Simulation summary

| crystal | symmetry | system | functional | remark | result | experiment |
|---|---|---|---|---|---|---|
| SnMoO4 | I41md | - | r2SCAN | - | density of states within about 0.4 eV of the Fermi level 0.157 states/eV per atom; spin polarisation near the Fermi level 99.40 %; largest spin moment on one atom 1.774 μB | - |
| HfPtO4 | #12 | - | MS-PBEl | doubtful | electron effective mass 3.65 electron masses | - |
| Cu4Zn2SiGeS8 | #5 | - | HSE06 | - | calculated band gap 2.33 eV | - |
| GaAl7Sb2As6 | #6 | - | GW (G0W0 from r2SCAN) | - | calculated band gap 1.59 eV | - |
| Mn2FeAl3 | #123 | - | PBEsol | - | lattice constant a 2.844 Å; lattice constant c 9.023 Å; density 5.612 g/cm³; mean distance to the nearest neighbour 2.487 Å | - |
| SnO | Pca21 | - | LDA | - | hole mass (harmonic mean over directions) 0.988 m_e | - |
| Ni6CoSi7 | #123 | - | PBEsol | - | density of states within about 0.4 eV of the Fermi level 0.380 states/eV per atom | - |
| CaCu2Ga | R-3m | on the lattice of CaCu2Al | HSE06 | - | elastic constant C13 14.03 GPa; elastic constant C33 75.30 GPa; elastic constant C44 15.60 GPa; Poisson's ratio (Hill average) 0.259; longitudinal speed of sound in a polycrystal 4.327 km/s; transverse speed of sound in a polycrystal 2.469 km/s | - |
| ZrGeSiN4 | #74 | (001)-plane biaxial strain: +1% | GLLB-SC | - | calculated band gap 1.80 eV | - |
| La2Zr2O7 (lanthanum zirconate) | #12 | - | PBEsol | - | shear modulus (Hill average) 22.62 GPa; Young's modulus (Hill average) 63.06 GPa; Poisson's ratio (Hill average) 0.394; longitudinal speed of sound in a polycrystal 5.173 km/s; transverse speed of sound in a polycrystal 2.165 km/s | La2Zr2O7 (Fd-3m): Young's modulus 239 GPa (powder), longitudinal speed of sound 6.371 km/s (polycrystal, 98.75% dense, ultrasonic reflection), transverse speed of sound 3.72 km/s (polycrystal, 98.75% dense, ultrasonic reflection); La2Zr2O7 (pyrochlore, Fd-3m): shear modulus 94.2 GPa (ceramic, 298 K, fully dense value, ultrasonic pulse-echo), Poisson's ratio 0.268 (298 K, ultrasonic pulse-echo) |
| MgY2HfO6 | R3 | - | PBEsol | - | onset of strong absorption (10 per μm) 5.097 eV; reflectance at 589 nm 13.16 %; refractive index at 589 nm 2.139; extinction coefficient at 589 nm 0.000; refractive index at 193 nm 2.613; extinction coefficient at 193 nm 1.159 | - |
| TaHg3 | #187 | keeping the TaAu3 lattice | r2SCAN | - | elastic constant C13 170.7 GPa; elastic constant C33 326.1 GPa; elastic constant C44 60.27 GPa; Poisson's ratio (Hill average) 0.383; longitudinal speed of sound in a polycrystal 4.018 km/s; transverse speed of sound in a polycrystal 1.752 km/s | - |